Simulation summary

Calculations on monoclinic VCu2TeS3 (space group Cm) (+0.75% equibiaxial strain in (001)) with r2SCAN+D3(BJ) yield an average volume per atom of 22 A^3/atom.
Calculations on orthorhombic TaGaO4 (space group Cmmm) with QSGW yield a computed bandgap of 4.7 eV. In the lab, TaGaO4 (P2/c) shows a band gap of 4.61 eV (powder, diffuse reflectance).
Calculations on rhombohedral TaAu3SSe3 (space group R3m) with LDA yield an average volume per atom of 26 A^3/atom.
Calculations on orthorhombic SnGe2SiO8 (space group Cmmm) with PBEsol (remark: without LO-TO splitting) yield a highest optical phonon frequency at Γ of 833 cm⁻¹.
Calculations on monoclinic ScYO3 (space group P2_1/m) (constrained to the LaScO3 lattice) with evGW0@r2SCAN yield a computed E_g^dir of 5.108 eV.
Calculations on tetragonal Ag2BeGeSe4 (space group I-4) with AM05 yield an average volume per atom of 23 A^3/atom.
Calculations on tetragonal CuAu4Si (space group P4/mmm) with r2SCAN (remark: doubtful: the k-mesh, or the interpolation on it, may be too coarse) yield an electron-phonon resistivity at 300 K of 13 μΩ cm.
Calculations on cubic InAuIrZr (space group F-43m) with TM yield a density of states within about 0.2 eV of the Fermi energy of 0.622 states/eV per atom and a ⟨v_F⟩ of 4.661 10⁵ m/s.
Calculations on orthorhombic PbS2 (space group Pnnm) with LDA yield an average volume per atom of 26 A^3/atom.
With PBEsol, we obtain for tetragonal In5As4Sb (space group I-4) (under +1.2% shear between [001] and [110]) an E_strain of 0.407 meV/atom and a shear stress of 0.380 GPa.
Calculations on rhombohedral Ti2SiN (space group R-3m) with PET-OMAD-S (machine-learned potential) yield a bulk modulus of 181 GPa.
With rVV10, we obtain for orthorhombic SnCd4Te5 (space group Immm) (constrained to the Pb4SnTe5 lattice) a density of states within about 0.2 eV of the Fermi energy of 0.279 states/eV per atom.